DFT results

When a sheet of Mg2ClBr3 is calculated with PBE, the computed smallest direct gap is 4.852 eV.
When InAlZnO₄ (space group R3m) is calculated with RPBE, the computed smallest direct gap is 2.139 eV.
We ran PBEsol on tetragonal strontium acetylide (space group I4/mmm) (ε_[110] = +3%, uniaxial) and found that its computed smallest direct gap is 2.224 eV.
When GeSiN₂O (space group P2₁) (ε_[010] = +2%, uniaxial) is calculated with HSE06@PBE, the computed smallest direct gap is 5.148 eV.
When HfGe₂SiO₈ (space group Pmmm) (ε_[001] = +1%, uniaxial) is calculated with HSE06@PBE, the computed smallest direct gap is 3.445 eV.
When ordered MoSe₁.₅Te₀.₅ (space group P3m1) (under biaxial strain of -2% in the (0001) plane) is calculated with HSE06, the computed smallest direct gap is 1.659 eV. In the lab, MoSe1.5Te0.5 (alloy, P63/mmc) shows an optical gap of 1.42 eV (1 layer, photoluminescence peak).
We ran PBE on zinc blende Si₀.₅Ge₀.₅ and found that its computed smallest direct gap is 1.306 eV.
When ordered Cd₀.₇₅Hg₀.₂₅Te (space group Pm) is calculated with WC (remark: doubtful: the gap is so narrow that the bands may be crossed or inverted), the computed smallest direct gap is 0.094 eV. When Cd0.75Hg0.25Te (alloy, F-43m) is measured, the optical gap is 1.03 eV (film, electrodeposited, annealed at 300 C, optical absorption).